Calculated properties

Crystal  Space group  Case  Method  Volume per atom [Å3/atom]  observed
Sn3NbS2Se3  P3m1, trigonal  -  r2SCAN+rVV10  24  -
NiNbAl2  P4/mmm, tetragonal  -  MS1  14  -
silver thiophosphate  Pmn21, orthorhombic  -1% biaxial strain in the (100) plane  DFT-PBEsol  20  unstrained Ag3PS4 (Pmn21): volume 21.32 Å³/atom (diffraction)
In4AlP3As2  R3m, rhombohedral  -  DFT-PBEsol  25  -
SrCaTi2O6  Imm2, orthorhombic  -  DFT-HSE06  12  -
Sc5SbAs4  Immm, orthorhombic  -  DFT-PBEsol  21  -
NiAg5  Cmmm, orthorhombic  -  DFT-PBEsol  16  -
Sb2Se2ICl  C2/m, monoclinic  -  r2SCAN+D3(BJ)  31  -
Ti2WAl  P4/mmm, tetragonal  -  DFT-HSE06  16  -
Ag2CdGeTe2Se2  C2, monoclinic  +0.75% biaxial strain in the (100) plane  DFT-r2SCAN  29  -
Rb2TlI3  Immm, orthorhombic  -0.75% biaxial strain in the (001) plane  PET-OMat-S (machine-learned potential)  50  -
K2PdO3  C2/m, monoclinic  -  DFT-r2SCAN  14  -